Computed values

Q: What does HSEsol give for LaIn15Te8Se16 (P1) (no spin)?
A: The atomic volume is 34.5 Å3/atom.

Task: estimate the HSE06 result for CaMg$_{28}$HgCr$_2$O$_{32}$ (Fmmm).
Answer: atomic volume 9.8 Å3/atom

Q: What does r2SCAN+rVV10 give for S (P3$_2$21)?
A: The atomic volume is 23.8 Å3/atom.
Experimentally, S (Fddd) has a volume of 25.32 Å³/atom (diffraction).

Q: What does r2SCAN+rVV10 give for ScRh$_3$ (Pm$\bar{3}$m)?
A: The atomic volume is 14.6 Å3/atom.
Measurements on ScRh3 (Pm-3m) find a volume of 14.93 Å³/atom (diffraction).